Calculations on a (10-10) slab of hexagonal carborundum (No. 194) (7.5 Å thick film) with PBE yield a surface energy γ of 2.92 J/m2. Experimentally, SiC (hexagonal, P63mc) has a mean surface energy of 3 J/m².

With HSE03, we obtain for the (110) surface of Sc4InN5 (I4/mmm) (9.1 Å film) an IP of 4.21 eV.

With PET-OMAD-S+D3(BJ) (machine-learned potential), we obtain for monoclinic GaSc3B2N6 (No. 8) a cell volume per atom of 10.2 Å^3/atom.

Calculations on a (10-10) slab of delta′-niobium(III) nitride (5.1 Å thick film) with PBEsol yield a surface energy γ of 2.49 J/m2.

Calculations on the (0001) surface of MnCo2 (P-3m1) (11.8 Å film) with r2SCAN (remark: doubtful) yield an E_vac − EF of 4.80 eV.

Calculations on a (110) slab of chalcopyrite silver indium ditelluride (6.8 Å thick film) with r2SCAN yield a surface energy γ of 0.28 J/m2.

With LDA, we obtain for the (001) surface of Mo2Re (Fmmm) (13.2 Å film) (remark: doubtful: it includes the strain energy of another functional's geometry) a surface energy γ of 3.38 J/m2.

Calculations on a freestanding sheet of α-germanium(II) sulfide (1L) with LDA yield a calculated band gap of 1.50 eV. When GeS (Pnma) is measured, the band gap is 1.6 eV (nanostructure, 60 layers, absorption edge).